Computed values

Q: What does LAK give for tetragonal SrAl4 (space group I4/mmm)?
A: The density of states within about 0.4 eV of the Fermi energy is 0.237 states/eV per atom.

Task: estimate the WC result for cubic AuLiGa (space group F-43m).
Answer: density of states within about 0.4 eV of the Fermi energy 0.420 states/eV per atom

Task: estimate the DFT (PBEsol) result for a neutral missing K atom in tetragonal KNi2Se2 (space group I4/mmm) (25-atom cell) (remark: doubtful: the average over energy may be far from the value at the Fermi level itself, and can even change the other way).
Answer: density of states within about 0.4 eV of the Fermi energy 1.111 states/eV per atom

Q: What does BLYP give for a neutral La vacancy in FeB-type LaSi (space group Pnma) (32-atom cell)?
A: The density of states within about 0.4 eV of the Fermi energy is 0.801 states/eV per atom.

Q: What does DFT (PBEsol) give for NiAs-type nickel bismuthide (space group P63/mmc)?
A: The density of states within about 0.4 eV of the Fermi energy is 0.635 states/eV per atom.

Q: What does WC give for orthorhombic SRO (space group Imma)?
A: The density of states within about 0.4 eV of the Fermi energy is 0.503 states/eV per atom, the spin polarization P close to the Fermi level is -21.39 % and the largest local spin magnetic moment μ_spin is 1.256 μB.
Experimentally, SrRuO3 (Pnma) has an ordered moment of 1.4 μB (for Ru, at a low temperature, by neutron diffraction, on a powder).

Q: What does DFT (PBEsol) give for trigonal Ti2W3CN4 (space group P3m1)?
A: The density of states within about 0.4 eV of the Fermi energy is 0.376 states/eV per atom.

Task: estimate the DFT (PBE) result for substitutional Pb on the In site in monoclinic Sr2Pd2In (space group C2/c) (12.5% Pb).
Answer: density of states within about 0.4 eV of the Fermi energy 0.473 states/eV per atom

Q: What does DFT (PBE) give for substitutional Cu on the Li site in cubic LiPd7 (space group Fm-3m) (1 in 4) (remark: doubtful)?
A: The density of states within about 0.4 eV of the Fermi energy is 1.192 states/eV per atom.

Task: estimate the SCAN result for monoclinic Ti2Cr6CN3 (space group C2) (remark: doubtful: the average over energy may be far from the value at the Fermi level itself, and can even change the other way).
Answer: density of states within about 0.4 eV of the Fermi energy 0.856 states/eV per atom

Task: estimate the r2SCAN+rVV10 result for trigonal InAl2N2P (space group P3m1).
Answer: density of states within about 0.4 eV of the Fermi energy 0.058 states/eV per atom

Q: What does PBE+D3(BJ) give for tetragonal tellurium (space group P4/mmm)?
A: The density of states within about 0.4 eV of the Fermi energy is 0.580 states/eV per atom.